Calculated properties

crystal & space group & system & method & remark & result & measured \\
\hline
BiSbSc₂ & No. 166 & spin-orbit: if heavy & Ziman's formula (on r2SCAN's electron-phonon coupling, with PBEsol's spin-orbit correction) & - & rise of the phonon-limited resistivity with temperature at 300 K in r2SCAN, with any correction for spin-orbit coupling 0.367 % per K & - \\
La₄O₂₇Ti₂W₇ & No. 150 & - & r2SCAN & - & density 7.48 g/cm³; cohesive energy 6.75 eV/atom; states at Fermi level 0.246 per eV per atom & - \\
caesium aluminate & No. 64 & - & r2SCAN0 & - & volume 18.3 Å³/atom & CsAlO2 (Fd-3m): volume = 16.60 Å³/atom (diffraction) \\
Cu2MgTiO4 & C2/m & - & r2SCAN+U & - & shear modulus 56 GPa; Young's modulus 149 GPa & - \\
GeSTl & No. 164 & - & r2SCAN+rVV10 & - & volume 27.4 Å³/atom & - \\
BiLa₂O₂(211) surface & No. 72 & - & r2SCAN & - & surface energy 0.76 J/m2 & - \\
Al₃La₃LiSe₁₂Te₂Y₃(101̄1) surface & No. 143 & - & r2SCAN+rVV10 & - & surface energy 0.70 J/m2 & - \\
MgMo₂N₂S₂ & No. 164 & - & HSE06 & - & calculated band gap 1.41 eV & - \\
N₅TaTi₄ & No. 87 & spin-orbit: if heavy & derived from Eliashberg theory (on r2SCAN's linear response, with PBEsol's spin-orbit correction) & - & depairing current density without defects 231 MA/cm² & - \\
lead zirconate titanate 50/50 & No. 38 & - & HSE06 & - & calculated band gap 3.86 eV & - \\
Ti2CN & R-3m & - & r2SCAN & - & shear modulus 209 GPa; Young's modulus 502 GPa & Ti2CN (alloy, Fm-3m): Young's modulus = 430 GPa (sound velocity) \\
Ni₄O₉Ta₂ & No. 60 & - & r2SCAN+U & - & shear modulus 80 GPa; Young's modulus 209 GPa & - \\
cupric molybdate & No. 15 & - & r2SCAN+U & the magnetic order is undecided & net moment 0.17 μB/atom & - \\
CoFe₃S₄ & No. 121 & - & r2SCAN & - & volume 18.6 Å³/atom & - \\
AsGaSrTe & No. 36 & - & r2SCAN & - & electronic permittivity by r2SCAN 9.21 & - \\
MgSn₃ & No. 221 & - & G₀W₀@r2SCAN & - & lifetime of electrons at 2 eV by G0W0 10.3 fs; inelastic mean free path of electrons at 2 eV by G0W0 13.0 nm; inelastic mean free path of electrons at 5 eV by G0W0 2.5 nm; lifetime of holes at 2 eV by G0W0 9.9 fs; inelastic mean free path of holes at 2 eV by G0W0 12.4 nm & - \\
BiTa₃ & No. 129 & - & Meep, on r2SCAN & - & contrast of the mask's dense lines 91.8 %; mask's difference in best focus between two pitches 9.6 nm & - \\
PbLaSn2SiP3S12 & P1 & - & r2SCAN & - & net moment 0.00 μB/atom & - \\
Hf₃O₂₀Ti₇ & No. 13 & - & HSE06 & without LO-TO splitting & top optical phonon 870 cm-1 & - \\
BiO₃Tm & No. 161 & - & PBEsol, with HSE06's band energies & - & weighted electron mobility, the mobility times the density-of-states mass to the power 3/2 44 cm²/(V s); electron mobility along c 29 cm²/(V s) & - \\
pyrite-type copper disulphide(511) surface & - & - & r2SCAN & - & surface energy 0.43 J/m2 & - \\
C₄PaTh₃ & No. 139 & - & PBEsol & - & shear modulus 73 GPa; Young's modulus 188 GPa & - \\
Ga3Mo4Se10S & P321 & - & r2SCAN+rVV10 with the gap of HSE06, with independent particles & - & highest principal refractive index at 1550 nm 3.44 & - \\
CsCl-type silver monochloride & - & - & r2SCAN+rVV10 & - & energy of formation -0.57 eV/atom & AgCl (cubic, Fm-3m): formation enthalpy = -127 kJ/mol (293 K) \\
IrSnTe & No. 198 & - & r2SCAN+rVV10 & - & energy of formation -0.25 eV/atom & - \\
LiYCd2Te4 & P-3m1 & - & r2SCAN+rVV10 & - & calculated least direct gap 1.68 eV & - \\
Mg₃O₈Zn & No. 148 & - & r2SCAN & - & density 3.89 g/cm³; energy above competing phases 144 meV/atom; cohesive energy 4.07 eV/atom & - \\
VReN4H4 & Pmma & - & r2SCAN+rVV10 with the gap of HSE06, with independent particles & - & highest principal refractive index at 1550 nm 3.33 & - \\
O₆PbTi₂ & No. 12 & - & r2SCAN+rVV10 & - & energy of formation -2.58 eV/atom & - \\
C₄Sc₃Tc & No. 71 & - & r2SCAN & - & shear modulus 129 GPa; Young's modulus 317 GPa & - \\
Mn₂O₆Pt & No. 58 & - & r2SCAN+U & - & lead of parallel spins over the best other order -25 meV per magnetic atom & - \\
Au₂Ta & No. 139 & - & r2SCAN+rVV10 & - & net moment 0.00 μB/atom & - \\